First-principles data

LaRuSiN (P4/nmm)
functional: r²SCAN
electron occupation of the 3p subshell per silicon atom: 2.2
silicon 3p band centre (filled states only, Fermi level at zero): -3.81 eV
electron occupation of the 2p subshell per nitrogen atom: 4.1
nitrogen 2p band centre (filled states only, Fermi level at zero): -3.51 eV

KFe₃(HAsO₄)₂(AsO₄)₂ (C2/c)
functional: r2SCAN+U
V/N: 13.1 Å³/atom
experiment: volume = 12.94 Å³/atom (diffraction)

Sr-Ni-Ga compound SrNi₄Ga₂ (I4/mcm)
functional: r²SCAN
zz component of the Sr electric-field-gradient tensor in its principal axis system: 11.8 ×10²¹ V/m²
Sr quadrupolar asymmetry parameter η_Q: 0.00
size of the Sr NMR quadrupolar coupling C_Q: 86.8 MHz
Sr NQR frequency ν_NQR (highest line): 14.5 MHz
zz component of the Ni electric-field-gradient tensor in its principal axis system: -2.38 ×10²¹ V/m²
Ni quadrupolar asymmetry parameter η_Q: 0.37

Au7Ga2 (P-62m)
functional: r²SCAN
ρ × λ (worst axis): 19.9 ×10⁻¹⁶ Ω m²

Ge₂Se₃ (R3̄m)
functional: r2SCAN+rVV10
elastic tensor component C11: 93.5 GPa
elastic tensor component C12: 40.8 GPa
elastic tensor component C13: 22.7 GPa
elastic tensor component C33: 42.2 GPa
elastic tensor component C44: 4.4 GPa
elastic tensor component C14: 0.2 GPa

thallium lead manganese chloride TlPb₂MnCl₈ (P2/m)
functional: r2SCAN+U+rVV10
electron occupation of the 3d subshell per manganese atom: 5.2
centre of gravity of the occupied Mn 3d states with respect to the top of the valence band: -3.53 eV
electron occupation of the 3p subshell per chlorine atom: 5.5
centre of gravity of the occupied Cl 3p states with respect to the top of the valence band: -2.81 eV

KCr5S8 (C2/m)
functional: r²SCAN
m_e* at 23° from [101]: 0.94 m0
electron effective mass m_e* along the b direction: 2.3 m0

silver zinc antimonide AgZnSb (Aem2)
functional: r²SCAN
nearest-neighbour Zn–Sb distance: 2.62 Å
nearest-neighbour Ag–Zn distance: 2.65 Å

Ge₅AsTe₄ (I4/mmm)
functional: r2SCAN+rVV10
ε_2^inter(3 eV): 13
ε_2^inter(5 eV): 2.0

Ba-Pd-Al compound BaPd₃Al₅ (Cmcm)
functional: r²SCAN
formation enthalpy: -0.71 eV atom⁻¹

tungsten cobalt boride W₃CoB₃ (Cmcm)
functional: r²SCAN
elastic tensor component C44: 215 GPa
elastic tensor component C55: 257 GPa
elastic tensor component C66: 254 GPa

Ti-Nb-In compound Ti₅NbIn₂ (I4/mmm)
functional: r²SCAN
average net Bader charge per Ti atom: 0.67 e
average net Bader charge per Nb atom: -1.23 e
average net Bader charge per In atom: -1.07 e

La2RuAl (P63cm)
functional: r²SCAN
formation enthalpy: -0.44 eV atom⁻¹

C₈H₂₀N₆O₄S₂ (P1̄)
functional: r2SCAN+rVV10
zz component of the S electric-field-gradient tensor in its principal axis system: 21.4 ×10²¹ V/m²
S quadrupolar asymmetry parameter η_Q: 0.02
size of the S NMR quadrupolar coupling C_Q: 35.9 MHz
S NQR frequency ν_NQR (highest line): 17.9 MHz

Hg2TeSe (I-42d)
functional: r2SCAN+rVV10
percentage of solar radiation absorbed by an opaque slab: 66 %
T_lum (film thickness 10 nm): 38 %
hyperbolic bandwidth: 0.00 eV
average interband ε₂ between 800 and 2500 nm: 4.7

barium copper silicide BaCu₂Si (Cmcm)
functional: r²SCAN
ε_2^inter(0.5 eV): 51
ε_2^inter(0.75 eV): 31
ε_2^inter(1 eV): 17
ε_2^inter(1.25 eV): 12
ε_2^inter(1.5 eV): 9.9
ε_2^inter(2 eV): 9.6

chromium iron boride CrFeB (Ima2)
functional: r²SCAN
B_0: 211 GPa

Li2SrPuBr8 (P-1)
functional: r2SCAN+rVV10
magnitude of m_s(Pu) with SOC: 3.82 Bohr magnetons
total spin moment (SOC included): 3.86 μB per formula unit

Ru-Zn-Ga compound Ru₂Zn₆Ga (C2/m)
functional: r²SCAN
B_0: 137 GPa

barium lanthanum beryllium oxide BaLa₂BeO₅ (P2₁/c)
functional: r²SCAN
B_0: 121 GPa

CaPt3Ge2 (C2/m)
functional: r²SCAN
electron occupation of the 5d subshell per platinum atom: 9.0
platinum 5d band centre (filled states only, Fermi level at zero): -3.75 eV
electron occupation of the 4s subshell per germanium atom: 1.5
germanium 4s band centre (filled states only, Fermi level at zero): -9.44 eV
electron occupation of the 4p subshell per germanium atom: 3.0
germanium 4p band centre (filled states only, Fermi level at zero): -4.15 eV

magnesium cobalt ruthenium phosphide Mg₂CoRuP₂ (Ibam)
functional: r²SCAN
density of states at the Fermi level: 0.48 per eV per atom

barium copper fluoride Ba₂CuF₆ (C2/m)
functional: HSE
calculated band gap: 4.41 eV

zirconium gold gallium nitride Zr₄AuGaN₂ (P6̄m2)
functional: r²SCAN
R at λ = 450 nm: 47 %
R at λ = 550 nm: 54 %
R at λ = 633 nm: 56 %
R at λ = 650 nm: 57 %